Relaxed structures from a DFT study of BP (F-43m) with Mg on 1.56% of the B sites (6.7×10²⁰ cm⁻³); periodic array of neutral dopants, at the undoped r2SCAN lattice

They can include metastable forms, forms that only their symmetry keeps from distorting, and reference structures, such as a clean host or a free molecule. Many lattices were held, and may come from another functional.

A doped cell (63 B, 1 Mg and 64 P atoms, net moment 0.1 μB), relaxed in r2SCAN on the undoped crystal's lattice:
128
Lattice="0 9.0723 9.0723 9.0723 0 9.0723 9.0723 9.0723 0" pbc="T T T"
Mg 0 0 0
B 2.311 2.311 0.003
B 4.536 4.536 0
B 6.761 6.761 0.003
P 3.426 3.426 1.129
P 5.647 5.647 1.129
P 1.31 1.31 1.31
P 7.762 7.762 1.31
B 2.311 0.003 2.311
B 0.003 2.311 2.311
B 9.069 6.761 2.311
B 6.761 9.069 2.311
P 3.426 1.129 3.426
P 1.129 3.426 3.426
P 5.671 3.401 3.401
P 7.944 5.647 3.426
P 3.401 5.671 3.401
P 5.647 7.944 3.426
P 10.206 7.939 3.407
P 7.939 10.206 3.407
B 4.536 0 4.536
B 0 4.536 4.536
B 4.536 4.536 4.536
B 9.072 4.536 4.536
B 6.805 6.805 4.539
B 11.34 6.805 4.538
B 4.536 9.072 4.536
B 9.072 9.072 4.539
B 6.805 11.34 4.538
B 11.34 11.34 4.539
P 5.647 1.129 5.647
P 7.944 3.426 5.647
P 1.129 5.647 5.647
P 3.426 7.944 5.647
P 3.401 3.401 5.671
P 5.671 5.671 5.671
P 10.206 5.67 5.67
P 7.939 7.939 5.672
P 12.475 7.939 5.67
P 5.67 10.206 5.67
P 10.206 10.206 5.672
P 7.939 12.475 5.67
B 6.761 0.003 6.761
B 9.069 2.311 6.761
B 6.805 4.539 6.805
B 11.34 4.538 6.805
B 0.003 6.761 6.761
B 4.539 6.805 6.805
B 9.072 6.805 6.805
B 13.607 6.805 6.805
B 2.311 9.069 6.761
B 6.805 9.072 6.805
B 11.34 9.072 6.805
B 4.538 11.34 6.805
B 9.072 11.34 6.805
B 13.606 11.34 6.805
B 6.805 13.607 6.805
B 11.34 13.606 6.805
P 7.762 1.31 7.762
P 1.31 7.762 7.762
P 5.647 3.426 7.944
P 10.206 3.407 7.939
P 3.426 5.647 7.944
P 7.939 5.672 7.939
P 12.475 5.67 7.939
P 5.672 7.939 7.939
P 10.207 7.938 7.938
P 14.738 7.939 7.939
P 3.407 10.206 7.939
P 7.938 10.207 7.938
P 12.472 10.206 7.939
P 5.67 12.475 7.939
P 10.206 12.472 7.939
P 7.939 14.738 7.939
B 6.761 2.311 9.069
B 4.536 4.536 9.072
B 9.072 4.539 9.072
B 2.311 6.761 9.069
B 6.805 6.805 9.072
B 11.34 6.805 9.072
B 4.539 9.072 9.072
B 9.072 9.072 9.072
B 13.606 9.072 9.072
B 6.805 11.34 9.072
B 11.34 11.34 9.072
B 9.072 13.606 9.072
P 7.939 3.407 10.206
P 5.67 5.67 10.206
P 10.206 5.672 10.206
P 3.407 7.939 10.206
P 7.938 7.938 10.207
P 12.472 7.939 10.206
P 5.672 10.206 10.206
P 10.207 10.207 10.207
P 14.738 10.206 10.206
P 7.939 12.472 10.206
P 12.475 12.475 10.206
P 10.206 14.738 10.206
B 6.805 4.538 11.34
B 11.34 4.539 11.34
B 4.538 6.805 11.34
B 9.072 6.805 11.34
B 13.606 6.805 11.34
B 6.805 9.072 11.34
B 11.34 9.072 11.34
B 4.539 11.34 11.34
B 9.072 11.34 11.34
B 13.607 11.34 11.34
B 6.805 13.606 11.34
B 11.34 13.607 11.34
P 7.939 5.67 12.475
P 5.67 7.939 12.475
P 10.206 7.939 12.472
P 7.939 10.206 12.472
P 12.475 10.206 12.475
P 10.206 12.475 12.475
P 14.743 12.474 12.474
P 12.474 14.743 12.474
B 6.805 6.805 13.607
B 11.34 6.805 13.606
B 9.072 9.072 13.606
B 6.805 11.34 13.606
B 11.34 11.34 13.607
B 13.609 13.609 13.609
P 7.939 7.939 14.738
P 10.206 10.206 14.738
P 12.474 12.474 14.743
P 14.743 14.743 14.743
